Calculations on CaSrTi2O6 [#123] (at the lattice parameters of CaSrSn2O6) with revTPSS yield a computed minimum vertical band gap of 1.938 eV. With PBE0@PBE, we obtain for WSeS [P-3m1] a computed minimum vertical band gap of 2.010 eV. As measured, WSeS (alloy, P63/mmc) has an optical gap of 1.77 eV (1 layer, micro-photoluminescence peak). Calculations on Na2SrPbS4 [#121] (at the lattice parameters of Na2SrGeS4) with PBEsol yield a computed minimum vertical band gap of 1.748 eV. With PBEsol, we obtain for Cs2TlBiBr6 [#225] (under biaxial strain of -2.25% in the (001) plane) a computed minimum vertical band gap of 1.325 eV. Calculations on SnGeSi2O8 [#5] with GW (G₀W₀@PBE) yield a computed minimum vertical band gap of 6.275 eV. Calculations on HfMoO5 [#5] with HSE06@PBE yield a computed minimum vertical band gap of 3.695 eV. Calculations on TaNbO5 [#10] (+1.5% shear, axes [001] and [010]) with r2SCAN yield a computed minimum vertical band gap of 2.274 eV. Calculations on cinnabar HgTe (2 GPa) with PBEsol yield a computed minimum vertical band gap of 0.610 eV. As measured, HgTe (F-43m) at ambient pressure has a band gap of 0 eV (a semimetal, at an unstated temperature).